Rh3Pb2Se2 in R-3m / r2SCAN / density of states N(E) averaged over approximately EF ± 0.2 eV: 0.434 states/eV per atom / melting temperature Tm: 1126 K [observed: melting point 1121 K (powder, DTA peak in sealed silica ampoule)]
AsGa3PSb in Imm2, no. 44 / PBEsol+D3(BJ) / calculated band gap: 0.32 eV
SnGeS2Se2, sheet, +2% uniaxial strain along a shortest lattice vector / PBEsol / electron affinity χ: 5.69 eV
CdGaMn2Ni4 in R-3m, no. 166 / MACE-MPA-0 (machine-learned potential) / formation energy from the elements: -0.14 eV per atom